Calculated properties

compound, space group, lab value, theory, result
MgBaGe, "Pnma, no. 62", -, DFT (r2SCAN), magnetization M 0.0 μB per atom
fluorite-type YH2, -, "bulk modulus 85.34 GPa (polycrystal, resonant ultrasound spectroscopy)", "PBEsol, Reuss's bound at 300 K", "BR (300 K, PBEsol) 79 GPa"
Li7N2H, "P-6m2, no. 187", -, hybrid DFT (HSE06), calculated minimum direct band gap 2.42 eV
Cu2Ba, "P-3m1, no. 164", -, DFT (r2SCAN), heat of formation 0.1 eV/atom
SnSc3B, "Pm-3m, no. 221", -, "phonons alone in r2SCAN, at 300 K", electron mean free path at 300 K 12.6 nm
MoTa2C3, "P6_3/mmc, no. 194", -, DFT (r2SCAN), heat of formation -0.4 eV/atom
CsSCN, "Pnma, no. 62", -, r2SCAN+rVV10, orientation-averaged dn/dp 38.82 10⁻³ per GPa; max. stress optical coefficient (SOC) 71.69 per TPa; largest longitudinal-mode acousto-optic figure of merit 73.8 10⁻¹⁵ s³/kg; maximum n⁷p²/(ρv) for Brillouin scattering 844.6 10⁻⁹ m² s/kg
perovskite PdSrH3, -, -, DFT (r2SCAN), ρ_calc 5.85 g/cm^3; decomposition energy ΔEd (compound minus competing phases) -64 meV/atom; cohesive energy (E_coh) 3.16 eV/atom; DOS(EF) 0.13 per eV per atom